DFT results

[DFT (r2SCAN)] TaLaBa2O6 (space group R-3), neutral point defect V_{O}, supercell size: 30 atoms: theoretical widest band gap in the vicinity of the Fermi level = 2.999 eV, theoretical E_LUMO − E_HOMO = 0.507 eV
[DFT-PBEsol] Ga5P2As3 (space group Imm2): theoretical direct band gap = 0.885 eV [experiment: GaAs0.6P0.4 (alloy, F-43m): band gap 1.91 eV (300 K)]